{"compound": "SrPb₂Ti₃O₉", "space_group": "P4mm", "method": "PBE", "elastic tensor component C13 [GPa]": 60.19, "elastic tensor component C33 [GPa]": 33.56, "elastic tensor component C44 [GPa]": 40.81, "Poisson's ratio (Hill)": 0.259}
{"compound": "Mg₃ZnO₄", "space_group": "R-3m", "system": "H_{O} (next to 3 Mg and 3 Zn), substituted fraction x = 1/16", "method": "PBEsol", "lattice constant a [Å]": 3.006, "length of lattice vector c [Å]": 29.46, "average distance from the dopant site to its 6 nearest neighbors [Å]": 2.186, "lattice volume change on a per-atom basis [%]": 1.748}
{"compound": "Ge₂As₂Te₅", "space_group": "P-3m1", "system": "Te_{As}⁰, simulation box of 36 atoms", "method": "rev-vdW-DF2", "calculated E_LUMO − E_HOMO [eV]": 0.000}
{"compound": "monoclinic gallium(III) selenide", "system": "(010) surface plane, film thickness 11.7 Å", "method": "PBEsol", "surface energy [J/m2]": 0.40}
{"compound": "YIn₂GaO₆", "space_group": "R3", "method": "PBE", "lattice constant a [Å]": 5.498, "length of lattice vector c [Å]": 14.55}
{"compound": "Si₃C", "space_group": "R3m", "system": "(11-20) surface plane, film thickness 3.4 Å", "method": "PBE", "surface energy [J/m2]": 0.68}
{"compound": "Cd₃S₂Se", "space_group": "P3m1", "system": "Cdᵢ⁰, simulation box of 24 atoms", "method": "PBE", "displacement d_max of the most displaced host atom [Å]": 0.447}
{"compound": "TiTaC2", "space_group": "P4/mmm", "system": "(110) surface, 4.4 Å film", "method": "PET-MAD-S 1.6 (machine-learned potential)", "surface energy [J/m2]": 2.00}
{"compound": "AuCd-type MoIr", "observed": "volume = 14.64 Å³/atom (diffraction)", "method": "PET-OMAD-S (machine-learned potential)", "mean atomic volume [A^3/atom]": 14.5}
{"compound": "InAl2AsSb2", "space_group": "Cm", "system": "(010) surface, 6.6 Å film", "method": "r2SCAN", "EA [eV]": 4.69}
{"compound": "Cs₆Cl₅Br", "space_group": "Cmmm", "method": "MACE-MPA-0 (machine-learned potential)", "GH [GPa]": 6.88, "E_Hill [GPa]": 17.96}
{"compound": "NaAg2", "space_group": "P6/mmm", "system": "Cd substituting for Ag, 1 in 18", "method": "r2SCAN", "remark": "doubtful", "substitution energy E_sub [eV]": -0.19}